We ran TM on tetragonal MgCu2B2 [I4/mmm, no. 139] and found that its formation energy from the elements is 0.11 eV/atom.

When NbRuIrCu [Pmmm] is calculated with LDA, the formation energy from the elements is -0.23 eV/atom.

We ran LDA on Ta2Nb3VN6 [P-6m2] (remark: doubtful: it includes the strain energy of another functional's geometry) and found that its formation energy from the elements is -1.49 eV/atom.

We ran LDA on Pd2AuCu3 [P4/mmm] (remark: doubtful: it includes the strain energy of another functional's geometry) and found that its formation energy from the elements is -0.09 eV/atom.

We ran LDA on Al5NAs4 [Imm2] (remark: doubtful: it includes the strain energy of another functional's geometry) and found that its formation energy from the elements is -0.62 eV/atom.

We ran r2SCAN+SOC on trigonal Zr4Sn2CN [P-3m1, no. 164] and found that its formation energy from the elements is -1.07 eV/atom.

We ran r2SCAN on Mg3Zn2O5 [C2/m] and found that its formation energy from the elements is -2.40 eV/atom.

When cubic K2NbBiO6 [Fm-3m, no. 225] is calculated with vdW-DF2 (remark: doubtful: it includes the strain energy of another functional's geometry), the formation energy from the elements is -1.97 eV/atom.

We ran AM05 on cubic Pt6AuAs [Fm-3m, no. 225] (remark: doubtful: it includes the strain energy of another functional's geometry) and found that its formation energy from the elements is 0.02 eV/atom.

We ran PBEsol on Pb3Sn2SeTe4 [R3m] and found that its formation energy from the elements is -0.37 eV/atom.

We ran LDA on tetragonal FeCu2Sn4 [I4/mmm, no. 139] (remark: doubtful: it includes the strain energy of another functional's geometry) and found that its formation energy from the elements is 0.28 eV/atom.

When MgTiO3 (R-3) is measured, the formation enthalpy is -1570 kJ/mol (298 K, Kubaschewski's thermochemical tables). When LiNbO3-type magnesium titanate [R3c, no. 161] is calculated with HSE06, the formation energy from the elements is -3.08 eV/atom.

When tetragonal HfZr4Zn [P4/mmm, no. 123] is calculated with PET-MAD-S 1.6 (machine-learned potential), the formation energy from the elements is -0.08 eV/atom.

When rhombohedral Cs3Au3P2 [R-3m, no. 166] is calculated with r2SCAN, the formation energy from the elements is -0.62 eV/atom.

We ran optB86b-vdW on tetragonal Hf2WIn [P4/mmm, no. 123] and found that its formation energy from the elements is -0.14 eV/atom.

When trigonal TiSnTaSe6 [P3m1, no. 156] is calculated with HSE06 (remark: doubtful: it includes the strain energy of another functional's geometry), the formation energy from the elements is -0.82 eV/atom.